compound, space group, case, functional, remark, result, observed
hexagonal niobium diselenide, "P6₃/mmc, #194", "Sb_Se center (site 2 of 2), on 1 of 32 sublattice sites", rev-vdW-DF2, doubtful: it includes the strain energy of another functional's geometry, substitution energy 1.90 eV, -
monoclinic Ga₄Se₃S, "C2/m, #12", "two-dimensional structure, 2-layer slab", HSE06+D3(BJ), -, calculated smallest direct gap 2.529 eV; hole mass (harmonic mean over directions) 2.990 m_e, -
YAuGe, Cmc21, -, r²SCAN, -, lattice constant a 4.421 Å; lattice constant b 7.659 Å; lattice constant c 7.417 Å; density 9.482 g/cm³; mean distance to the nearest neighbour 2.737 Å; mean distance from Ge to its 3 nearest neighbours 2.613 Å, -
monoclinic BiSb₃Se₆, "P2₁/m, #11", "S_Se center (site 4 of 6), on 1 of 24 sublattice sites", DFT-LDA, doubtful: it includes the strain energy of another functional's geometry, substitution energy -0.21 eV, -
orthorhombic Zr₃SiN(100) slab, "Cmcm, #63", film 3.4 angstroms in thickness, r²SCAN+SOC, -, surface energy 1.96 J/m², -
AcOBr, P4/nmm, -, r²SCAN+D3(BJ)-ATM, -, volume 23.2 Å³ per atom, volume = 22.62 Å³/atom (diffraction)
tetragonal IrRhCoAl₃, "P4mm, #99", "Ag_Ir center, on 1 of 4 sublattice sites", GGA-PBEsol, -, substitution energy 2.22 eV, -
Bi2Sb2SeTe5, Cm, -, rev-vdW-DF2, -, lattice constant a 7.499 Å; lattice constant b 4.334 Å; lattice constant c 20.30 Å, -
tetragonal Co₃Si, "I4/mcm, #140", -, SevenNet-0 (machine-learned potential), doubtful, energy of formation -0.30 eV per atom, -
RuAl2, I4/mmm, "Ta substituting for Ru, 1 in 9", r²SCAN0, "doubtful: the k-mesh, or the interpolation on it, may be too coarse", net spin moment of the cell 0.249 μB; largest spin moment on one atom 0.068 μB, -
Heusler ScPd₂Sn, "Fm-3m, #225", -, HSE, -, density of states within about 0.4 eV of the Fermi level 0.356 states/eV per atom, -
orthorhombic BaCu₂S₂, "Pnma, #62", "V_S⁰ center (site 1 of 2), 40-atom simulation cell", r²SCAN+D4, -, calculated widest gap near the Fermi level 1.349 eV; calculated gap between filled and empty levels 1.349 eV, "undoped BaCu2S2 (α, Pnma): band gap = 2.3 eV"
orthorhombic TaNb₂Ru₅(100) slab, "Pbam, #55", film 5.4 angstroms in thickness, HISS, -, density of states within about 0.2 eV of the Fermi level 0.707 states/eV per atom, -
double perovskite Ca₂CoTeO₆, -, "V_O⁰ center (site 3 of 3), 40-atom simulation cell", r²SCAN+rVV10, doubtful: the cell isn't fully relaxed, net spin moment of the cell 12 μB; largest spin moment on one atom 2.628 μB, -
monoclinic Sc₂Ga₃AlN₆, "C2/m, #12", -, GGA-PBEsol, -, volume 9.8 Å³ per atom, -
GdFeO3-type bismuth manganite(001) slab, -, film 10.8 angstroms in thickness, r²SCAN+rVV10, -, largest spin moment on one atom 3.465 μB, -
ZnSnO3, R32, "neutral F interstitial, 40-atom cell, from the pure elements", GGA-PBEsol, -, defect formation energy 0.84 eV, -
cubic hafnium(IV) nitride, -, "Mo_Hf center, on 1 of 12 sublattice sites", TPSSh, doubtful, calculated widest gap near the Fermi level 0.488 eV, "undoped Hf3N4 (cubic Th3P4 type, I-43d): band gap = 1.8 eV (nearly direct; spectroscopy combined with theory, soft X-ray spectroscopy)"
inverse Heusler Mn2CoAl, F-43m, -, PBEsol+DMFT, -, largest lasting moment of a d shell in the paramagnet 2.374 μB; largest instantaneous moment of a d shell 2.844 μB, -
Heusler GdPd₂In(110) slab, -, film 4.8 angstroms in thickness, HISS, -, net moment 1.80 μB per atom, -
cubic BaFeAl₃, "Pm-3m, #221", "Al_Fe⁰ center, relative to the pure elements, supercell of 35 atoms", r²SCAN, -, defect formation energy 2.00 eV, -
orthorhombic LuBiO₃, "Pnma, #62", "Ti_Bi center, Ti doping level: 12.5%", GGA-PBEsol, -, net spin moment of the cell 1 μB; largest spin moment on one atom 0.148 μB, -
tetragonal Mg₅Zn₄Al₄(101) slab, "I4/m, #87", film 7.6 angstroms in thickness, HSE, -, calculated band gap 0.00 eV, -
PdNi4Cu4, I4/mmm, "(001) surface, 7.1 Å film", optPBE-vdW, -, density of states within about 0.2 eV of the Fermi level 1.133 states/eV per atom; largest spin moment on one atom 0.533 μB, -